Ta2S3 (P-31m)
functional: r2SCAN+rVV10
net transport spin polarization along the majority-spin direction: 0.0 %

Sr2PtHfO6 (I4/m)
functional: r2SCAN meta-GGA
formation energy from the elements: -2.7 eV per atom

CsRb2MnO4 (I-42m)
functional: r2SCAN+U
formation energy from the elements: -1.7 eV per atom

CaZn (Pm-3m)
functional: r2SCAN+rVV10
calculated density: 3.65 g/cm^3
cohesive energy E_c: 2.17 eV per atom
DOS(E_F): 0.595 per eV per atom
observed: CaZn (CrB type, Cmcm): density 3.23 g/cm³ (X-ray density, X-ray diffraction)

Zn2PtO4 (Imma)
functional: DFT (PBE)
calculated density: 7.96 g/cm^3
ΔE vs. competing phases: -6 meV atom⁻¹
cohesive energy E_c: 3.92 eV per atom

RbCrO2 (R-3m), start: HSE06
functional: G0W0 from HSE06
QP energy gap E_g from HSE06-based G0W0: 4.36 eV
minimum direct quasiparticle gap within a single spin channel (G_0W_0, HSE06 starting point): 5.16 eV
exchange splitting of the conduction band minimum from G0W0 on top of HSE06: 0.69 eV
splitting between majority- and minority-spin valence band edges in HSE06-based G0W0: 1.50 eV

BaAl2O4 (P6322)
functional: r2SCAN meta-GGA
modulus of rigidity (G): 40 GPa
E-modulus: 105 GPa

La5Ru2Pb (I4/mcm)
functional: DFT (PBE)
formation energy from the elements: -0.4 eV per atom

Na2MgCl4 (Pbam)
functional: r2SCAN meta-GGA
theoretical energy band gap: 5.8 eV

CrFeAs2 (P21/m)
functional: r2SCAN meta-GGA
formation energy from the elements: -0.2 eV per atom

Mo3S4 (P63/m)
functional: r2SCAN meta-GGA
calculated density: 5.37 g/cm^3
ΔE vs. competing phases: 109 meV atom⁻¹
cohesive energy E_c: 4.83 eV per atom
DOS(E_F): 0.40 per eV per atom
observed: Mo3S4 (R-3): density 5.2 g/cm³ (X-ray density from lattice parameters)

ZnIn2S4 (Cmc21)
functional: r2SCAN+rVV10
V/N: 24 A^3/atom
observed: ZnIn2S4 (R3m): volume 22.65 Å³/atom (diffraction)

Mg3Ti4Nb2N9 (I41/a), compare: mixture
functional: RPBE against the same mixture
RPBE energy relative to the mixture of competing phases: 44 meV atom⁻¹

CsNa5As2 (P-3m1)
functional: r2SCAN+rVV10
calculated density: 2.80 g/cm^3
ΔE vs. competing phases: 48 meV atom⁻¹
cohesive energy E_c: 2.05 eV per atom
DOS(E_F): 0.06 per eV per atom

Cs3Ag2Cd3F12 (P1)
functional: DFT (PBE)
calculated density: 5.20 g/cm^3
ΔE vs. competing phases: 46 meV atom⁻¹
cohesive energy E_c: 3.23 eV per atom

LiMnFe2S4 (I-42m)
functional: r2SCAN meta-GGA
largest atomic magnetic moment: 4.04 Bohr magnetons
spontaneous magnetization: 0.29 T

RbKMnAl4O9 (Cm)
functional: r2SCAN+U
formation energy from the elements: -2.9 eV per atom

Co2NiRh (I-4)
functional: r2SCAN meta-GGA
largest atomic magnetic moment: 2.07 Bohr magnetons
spontaneous magnetization: 1.36 T
absolute value of the spin polarization at E_F: 67 %
magnetic energy difference ΔE = E_other − E_FM (lowest-energy other order): 80.6 meV per magnetic atom

LiYSiO4 (Pbcn)
functional: HSE06 hybrid DFT
formation energy from the elements: -3.1 eV per atom

FePaO4 (I41/amd)
functional: r2SCAN+U
formation energy from the elements: -3.0 eV per atom

LuCuTe2 (P3m1), compare: mixture
functional: PBE against the same mixture
ΔE_PBE vs. competing-phase mixture: 36 meV atom⁻¹

Cs3AlF6 (Fm-3m)
functional: DFT (PBE)
formation energy from the elements: -3.1 eV per atom

InSiSe3 (R-3)
functional: r2SCAN+rVV10
net magnetic moment μ: 0.0 μ_B/atom

orthorhombic perovskite NaMnF3
functional: r2SCAN meta-GGA
formation energy from the elements: -2.9 eV per atom